Simulation summary

1. monoclinic cesium bisulfate (P21, no. 4): r²SCAN+rVV10 theoretical band gap E_g 6.43 eV
2. orthorhombic Cd2PbO4 (Pbam, no. 55): r²SCAN+rVV10 theoretical band gap E_g 0.29 eV; vs experiment: Cd2PbO4 (amorphous): optical gap 1.8 eV
3. Li2CO3 (Imm2): r²SCAN+rVV10 theoretical band gap E_g 5.55 eV; vs experiment: Li2CO3 (C2/c): optical gap 7.5 eV (roughly, between 7.1 and 7.6 eV by the onset's assumed shape, at 295 K, by reflection electron energy loss spectroscopy)
4. trigonal PbB2O3F2 (P31m, no. 157): HSE06 hybrid DFT theoretical band gap E_g 6.73 eV
5. KSbSe2 (Pm): r²SCAN+rVV10 theoretical band gap E_g 0.54 eV
6. monoclinic CuAgB2S4 (Pc, no. 7): HSEsol theoretical band gap E_g 3.38 eV
7. monoclinic Sm(OH)Se·H2O (Cm, no. 8): vdW-DF-cx (remark: 4f levels left out) theoretical band gap E_g 2.64 eV
8. tetragonal PtAgCs2Cl5 (P4/mmm, no. 123): HSE06 hybrid DFT theoretical band gap E_g 2.45 eV
9. orthorhombic boron oxyfluoride (Pca21, no. 29): HSE06 hybrid DFT theoretical band gap E_g 11.32 eV
10. tetragonal BiSrRb (P4/nmm, no. 129): DD-RSH-CAM with spin-orbit coupling theoretical band gap E_g 1.23 eV
11. monoclinic PNH3I3 (Cm, no. 8): HSE06 hybrid DFT theoretical band gap E_g 2.38 eV
12. rhombohedral silver bismuth telluride (R-3m, no. 166): HSE06 hybrid DFT theoretical band gap E_g 0.36 eV; vs experiment: AgBiTe2 (rocksalt (B1), Fm-3m): band gap 0.3 eV
13. TiNBr (Pca21): HSE06 hybrid DFT theoretical band gap E_g 2.77 eV
14. orthorhombic zinc germanium nitride: r²SCANh theoretical band gap E_g 3.13 eV; vs experiment: band gap 3.2 eV (powder, diffuse reflectance at room temperature)
15. tetragonal PdCs2Br5 (P4/mmm, no. 123): HSEsol theoretical band gap E_g 0.98 eV
16. trigonal AlKSi (P-3m1, no. 164): r2SCAN meta-GGA theoretical band gap E_g 0.00 eV
17. cubic AlZnRhNi (F-43m, no. 216): r2SCAN meta-GGA theoretical band gap E_g 0.00 eV
18. orthorhombic Sn2InI4Cl (Fmm2, no. 42): an optimally tuned hybrid with spin-orbit coupling theoretical band gap E_g 2.14 eV
19. tetragonal AuKH3 (I4/mmm, no. 139): r2SCAN meta-GGA theoretical band gap E_g 2.00 eV
20. AlSeI (Pca21): HSE06+D3 theoretical band gap E_g 3.83 eV
21. trigonal Mo2SrRaO8 (P-3m1, no. 164): HSE06 hybrid DFT theoretical band gap E_g 6.11 eV
22. tetragonal lithium thiogallate (I-42d, no. 122): r²SCAN+rVV10 theoretical band gap E_g 3.60 eV; vs experiment: LiGaS2 (Pna21): band gap 4.15 eV
23. cubic TaAcRa2O6 (Fm-3m, no. 225): r²SCANh theoretical band gap E_g 4.86 eV
24. orthorhombic SnAlCuS4 (Imma, no. 74): HSE06 hybrid DFT theoretical band gap E_g 1.46 eV
25. 2H-cadmium iodide: HSE06 hybrid DFT theoretical band gap E_g 3.28 eV; vs experiment: band gap 3.48 eV (an indirect gap, at 77 K, by optical absorption, on a single crystal)
26. tetragonal PdLa2H2O2 (I4/mmm, no. 139): HSE06 hybrid DFT theoretical band gap E_g 1.11 eV
27. weissbergite (thallium antimony sulfide): DFT (PBE) theoretical band gap E_g 1.41 eV; vs experiment: band gap 1.42 eV (thermal gap, conductivity vs temperature)
28. trigonal HfGeBr6 (P312, no. 149): HSE06+D3 theoretical band gap E_g 3.52 eV
29. triclinic FeSi4P4 (P1, no. 1): HSE06 hybrid DFT theoretical band gap E_g 1.85 eV; vs experiment: band gap 1.18 eV (powder, diffuse reflectance)
30. tetragonal BiCaCs (P4/nmm, no. 129): DD-r²SCANH with spin-orbit coupling theoretical band gap E_g 1.70 eV
31. monoclinic Th2AcPS4 (P21/c, no. 14): HSE06 hybrid DFT theoretical band gap E_g 1.39 eV
32. EuTcH8 (I4mm): HSE06 hybrid DFT theoretical band gap E_g 0.97 eV